Calculated properties

Task: estimate the GLLB-SC result for orthorhombic InYBa$_{2}$Se$_{5}$ (Cmc2$_{1}$, #36).
Answer: calculated smallest direct gap 2.379 eV
As measured, it has a band gap of 2.31 eV (powder, diffuse reflectance).

Q: What does PBEsol0 give for orthorhombic aluminum tantalate (Cmc2$_{1}$, #36) (uniaxially strained by +3% along [001])?
A: The calculated smallest direct gap is 5.853 eV.

Task: estimate the optB88-vdW result for trigonal Al$_{3}$GaP$_{2}$As$_{2}$ (P3m1, #156).
Answer: calculated smallest direct gap 1.237 eV

Task: estimate the B3LYP result for rutile SnO2 (P42/mnm).
Answer: calculated smallest direct gap 2.877 eV
Measurements on it find a band gap of 3.5 eV (approximate).

Task: estimate the HSE06@PBE result for orthorhombic ordered W$_{0.5}$Mo$_{0.5}$O$_{3}$ (Pmm2, #25) ((010) biaxial strain, ε = -1%).
Answer: calculated smallest direct gap 2.170 eV

Task: estimate the PBE0 result for trigonal barium antimonate (P$\bar{3}$1m, #162).
Answer: calculated smallest direct gap 5.338 eV

Q: What does r²SCAN give for trigonal GeBi$_{4}$Te$_{7}$ (P$\bar{3}$m1, #164) ((0001) biaxial strain, ε = -1.5%)?
A: The calculated smallest direct gap is 0.777 eV.
As measured, unstrained GeBi4Te7 (P-3m1) has a band gap of 0.22 eV (0 K).

Task: estimate the WC result for tetragonal Cd$_{2}$HgSeTe$_{2}$ (I$\bar{4}$m2, #119) (remark: doubtful: the gap is so narrow that the bands may be crossed or inverted).
Answer: calculated smallest direct gap 0.133 eV

Q: What does GLLB-SC give for edgarbaileyite (Hg$_{6}$Si$_{2}$O$_{7}$) ((010) biaxial strain, ε = +2%)?
A: The calculated smallest direct gap is 2.056 eV.

Q: What does PW91 give for trigonal HfSiC$_{2}$ (P3m1, #156)?
A: The calculated smallest direct gap is 0.731 eV.

Q: What does HSE06@PBE give for rutile germanium dioxide (P4$_{2}$/mnm, #136) (biaxially strained by -3% in the (001) plane, cell otherwise fixed)?
A: The calculated smallest direct gap is 3.687 eV.
As measured, unstrained GeO2 (rutile, P42/mnm) has an optical gap of 5.35 eV (direct-allowed transition).

Task: estimate the GLLB-SC result for orthorhombic PbMgS$_{2}$ (Pmmn, #59) (uniaxially strained by -2% along [100]).
Answer: calculated smallest direct gap 2.416 eV

Q: What does GGA-PBEsol give for orthorhombic ordered Hf$_{0.75}$Zr$_{0.25}$O$_{2}$ (Amm2, #38) (uniaxially strained by -1.6% along [100])?
A: The calculated smallest direct gap is 4.377 eV.

Q: What does GGA-PBEsol give for wurtzite GaN (P63mc) (-3% biaxial strain in the (11-20) plane)?
A: The calculated smallest direct gap is 1.874 eV.
In the lab, unstrained GaN (wurtzite, P63mc) shows a band gap of 3.5 eV.

Task: estimate the GGA-PBE result for orthorhombic Sn$_{2}$HfSiO$_{8}$ (Cmm2, #35).
Answer: calculated smallest direct gap 2.087 eV

Q: What does r²SCAN give for Sc4InAlN6 (C2/m) (+2% uniaxial strain along [001])?
A: The calculated smallest direct gap is 1.460 eV.

Q: What does GGA-PBEsol give for orthorhombic HfZrSrBaO$_{6}$ (Pmmm, #47)?
A: The calculated smallest direct gap is 3.424 eV.

Q: What does HSE06@PBE give for monoclinic ordered K$_{0.8}$Na$_{0.2}$Cl (C2/m, #12) ((001) biaxial strain, ε = -2%)?
A: The calculated smallest direct gap is 6.340 eV.

Q: What does GW (G0W0 from PBE) give for wurtzite gallium phosphide (P6$_{3}$mc, #186)?
A: The calculated smallest direct gap is 2.170 eV.
As measured, GaP (wurtzite, P63mc) has a band gap of 2.13 eV (nanostructure, 4 K).

Task: estimate the HSE06@PBE result for cubic hafnium oxysulfide (P2$_{1}$3, #198).
Answer: calculated smallest direct gap 4.856 eV

Task: estimate the WC result for 24R-silicon carbide (R3m, #160).
Answer: calculated smallest direct gap 2.733 eV
Experiment gives SiC (3C, F-43m) a smallest direct gap of 6.0 eV (298 K).

Task: estimate the GW (G0W0 from PBE) result for orthorhombic Bi$_{2}$S$_{2}$ICl (Pmn2$_{1}$, #31).
Answer: calculated smallest direct gap 2.725 eV

Task: estimate the GW (G0W0 from LDA) result for tetragonal ordered In$_{0.5}$Al$_{0.5}$Sb (P$\bar{4}$m2, #115) (uniaxially strained by +1.6% along [001]).
Answer: calculated smallest direct gap 0.976 eV

Q: What does HSE give for trigonal AlIn$_{2}$N$_{3}$ (P3m1, #156)?
A: The calculated smallest direct gap is 1.141 eV.

Q: What does HSE06@PBE give for orthorhombic Al$_{2}$GaInSb$_{4}$ (Pmm2, #25) (at p = 3 GPa)?
A: The calculated smallest direct gap is 1.480 eV.

Task: estimate the HSE06@PBE result for orthorhombic zinc silicon nitride (Pna2$_{1}$, #33) (uniaxially strained by -1.5% along [010]).
Answer: calculated smallest direct gap 5.017 eV

Task: estimate the GGA-PBEsol result for orthorhombic aluminum niobate (Imm2, #44) (in the VNbO$_{4}$ lattice).
Answer: calculated smallest direct gap 3.591 eV

Task: estimate the GGA-PBEsol result for monoclinic BiInScLaO$_{6}$ (Pm, #6).
Answer: calculated smallest direct gap 2.053 eV

Task: estimate the GGA-PBE result for cubic InB$_{3}$N$_{4}$ (P$\bar{4}$3m, #215).
Answer: calculated smallest direct gap 3.415 eV

Q: What does rev-vdW-DF2 give for monoclinic ordered Sn$_{0.4}$Ge$_{0.6}$Te (C2/m, #12) ((001) biaxial strain, ε = +0.5%)?
A: The calculated smallest direct gap is 0.396 eV.

Task: estimate the HSE06@PBE result for trigonal kalsilite (AlKSiO$_{4}$) ((0001) biaxial strain, ε = -3%).
Answer: calculated smallest direct gap 6.535 eV

Task: estimate the HSE06@PBE result for trigonal AlBN$_{2}$ (P3m1, #156) (at p = 4 GPa).
Answer: calculated smallest direct gap 6.664 eV